Calculated properties

YSiF₇ (P2₁) by an optimally tuned hybrid with spin-orbit coupling -> calculated band gap 13.52 eV
lutetium oxysulfide (Lu₂O₂S) (P3̄m1) by HSE06 -> calculated band gap 4.14 eV; vs measured: band gap = 4.48 eV (powder, diffuse reflectance)
strontium yttrium tantalate (Sr₂YTaO₆) (I4/m) by PBE -> calculated band gap 3.89 eV; vs measured: Sr2YTaO6 (P21/c): optical gap = 4.7 eV (at room temperature, from the onset of optical absorption)
ordered TiSe₀.₆S₁.₄ (Cm) by HSE06 -> calculated band gap 0.26 eV
TaRe₂ (I4/mmm) by PBE -> calculated band gap 0.00 eV
elpasolite K₂LiInF₆ by DD-r2SCANH with spin-orbit coupling -> calculated band gap 11.52 eV
PbAl2O4 (Ama2) by PBE -> calculated band gap 3.70 eV
RbSb (P2₁/c) by r2SCAN+rVV10 -> calculated band gap 0.90 eV; vs measured: RbSb (phase not stated): band gap = 0.88 eV